Computed values

We ran GW (G0W0 from r2SCAN) on Hg_{Zn} (site 1 of 3) in MgCdZn6S8 in P-42m, no. 111 (1-in-12 replacement) and found that its calculated maximum gap around the Fermi energy is 3.190 eV and its calculated electronic gap between occupied and empty levels is 3.190 eV.
When vanadium on the Zn site in Cd2HgZnTe4 in Amm2, no. 38 (1-in-4 replacement) is calculated with HSE06 hybrid DFT, the calculated maximum gap around the Fermi energy is 0.845 eV, the calculated electronic gap between occupied and empty levels is 0.845 eV, the cell spin magnetic moment is 3 μB and the largest atomic spin magnetic moment is 2.718 μB.
We ran r2SCAN+rVV10 on neutral B_{i} in PbB2ZrO6 in R-3, no. 148 (30-atom supercell) and found that its calculated maximum gap around the Fermi energy is 2.644 eV and its calculated electronic gap between occupied and empty levels is 0.779 eV.
We ran HSE06 hybrid DFT on neutral Vac_{Se} (next to 2 V) in CsVSe3 in C2221, no. 20 (40-atom supercell) (remark: doubtful) and found that its calculated maximum gap around the Fermi energy is 0.388 eV.
We ran CAM-B3LYP on Cu2GaAlO4 in Pmma, no. 51 and found that its calculated maximum gap around the Fermi energy is 6.365 eV and its calculated electronic gap between occupied and empty levels is 6.365 eV. Experiment gives CuAl0.5Ga0.5O2 (alloy, R-3m) a band gap of 2.84 eV (optical absorption).
When C_{N} (site 4 of 4) in YScN2 in Cmmm, no. 65 (1-in-24 replacement) is calculated with HSE06 hybrid DFT (remark: doubtful: the k-mesh, or the interpolation on it, may be too coarse), the calculated maximum gap around the Fermi energy is 0.682 eV.
When As_{O} (4-fold site) in MgSiO3 perovskite (1-in-24 replacement) is calculated with DD-PBE0 (remark: doubtful), the calculated maximum gap around the Fermi energy is 3.275 eV. In the lab, undoped MgSiO3 (enstatite, Pbca) shows a band gap of 8.8 eV (300 K, normal-incidence specular reflectance).
We ran GGA-PBEsol on a neutral Cl vacancy in La2CN3Cl in Cmmm (28-atom cell) and found that its calculated maximum gap around the Fermi energy is 1.205 eV and its calculated electronic gap between occupied and empty levels is 0.000 eV.
We ran AM05 on Ta substituting for Y in 2H-YCuO2 in P63/mmc (12.5% Ta) and found that its calculated maximum gap around the Fermi energy is 2.050 eV and its calculated electronic gap between occupied and empty levels is 0.000 eV. Experiment gives undoped YCuO2 (phase not stated) an optical gap of 3.5 eV.
We ran HSE06 hybrid DFT on neutral V_{P} in AgHgPS4 in Pc, no. 7 (28-atom supercell) and found that its calculated maximum gap around the Fermi energy is 1.835 eV and its calculated electronic gap between occupied and empty levels is 0.000 eV. As measured, undoped AgHgPS4 (Pc) has a band gap of 2.63 eV (optical band gap).
We ran r2SCAN+rVV10 on P substituting for S (site 3 of 5) in Sn4PtS10 in P-3m1 (1 in 30) and found that its calculated maximum gap around the Fermi energy is 0.559 eV and its calculated electronic gap between occupied and empty levels is 0.319 eV.
We ran HSE06 hybrid DFT on B substituting for C in CsC2O2 in C2/m (1 in 16) (remark: doubtful: it relaxed to a cell whose proportions differ from the given one's by over 8%) and found that its calculated maximum gap around the Fermi energy is 2.653 eV, its calculated electronic gap between occupied and empty levels is 1.459 eV, its cell spin magnetic moment is 1 μB and its largest atomic spin magnetic moment is 0.109 μB.
When a neutral Al vacancy in AgAlGeS4 in I-4 (35-atom cell) is calculated with GGA-PBEsol, the calculated maximum gap around the Fermi energy is 1.924 eV and the calculated electronic gap between occupied and empty levels is 0.000 eV.
When Tl2Cu2SnSe4 in Fmm2, no. 42 is calculated with HISS+SOC, the calculated maximum gap around the Fermi energy is 0.939 eV and the calculated electronic gap between occupied and empty levels is 0.939 eV.
When neutral Ga_{P} (next to 2 Al, 1 Ga and 1 Sc) in Sc3Ga2Al3P8 in Cmm2, no. 35 (32-atom supercell) is calculated with PBE0, the calculated maximum gap around the Fermi energy is 1.357 eV and the calculated electronic gap between occupied and empty levels is 1.357 eV.
When Ge_{P} (site 2 of 2) in Na2CaP2O7 in P-1, no. 2 (1-in-8 replacement) is calculated with GGA-PBEsol, the calculated maximum gap around the Fermi energy is 4.703 eV and the calculated electronic gap between occupied and empty levels is 0.000 eV.
When F substituting for Cl in Ba4SbTe2Cl in I4/mmm (1 in 5) is calculated with HISS, the calculated maximum gap around the Fermi energy is 1.454 eV and the calculated electronic gap between occupied and empty levels is 1.454 eV.
We ran HSE06 hybrid DFT on Mn substituting for Cd in CdSiP2 in I-42d (1 in 10) and found that its calculated maximum gap around the Fermi energy is 1.899 eV, its calculated electronic gap between occupied and empty levels is 1.899 eV, its cell spin magnetic moment is 5 μB and its largest atomic spin magnetic moment is 4.435 μB. Experimentally, undoped CdSiP2 (chalcopyrite, I-42d) has a band gap of 2.2 eV (298 K).
When Se_{Si} in Si2CN4 in Pc, no. 7 (1-in-8 replacement) is calculated with GGA-PBEsol (remark: doubtful: it relaxed to a cell whose proportions differ from the given one's by over 8%), the calculated maximum gap around the Fermi energy is 2.752 eV and the calculated electronic gap between occupied and empty levels is 2.752 eV.
We ran GGA-PBEsol on CsGdS2 in P63/mmc, no. 194 and found that its calculated maximum gap around the Fermi energy is 1.811 eV and its calculated electronic gap between occupied and empty levels is 1.811 eV.
We ran DD-r2SCANH on ZnGaAlSe3Te in P1, no. 1 and found that its calculated maximum gap around the Fermi energy is 2.974 eV and its calculated electronic gap between occupied and empty levels is 2.974 eV.
We ran HSE12 on neutral V_{O} in RbAgO2 in Pmmm, no. 47 (32-atom supercell) and found that its calculated maximum gap around the Fermi energy is 1.500 eV and its calculated electronic gap between occupied and empty levels is 1.500 eV.
We ran GGA-PBEsol on α-Zn3BPO7 and found that its calculated maximum gap around the Fermi energy is 3.281 eV and its calculated electronic gap between occupied and empty levels is 3.281 eV.
We ran HSE06 hybrid DFT on Sb_{Mn} in In2MnZnF6 in Fm-3m, no. 225 (1-in-4 replacement) (remark: doubtful: the moment doesn't fit the electron count, so bands are partly filled on this k-mesh) and found that its calculated maximum gap around the Fermi energy is 3.637 eV, its calculated electronic gap between occupied and empty levels is 0.000 eV, its cell spin magnetic moment is 14.75 μB and its largest atomic spin magnetic moment is 4.470 μB.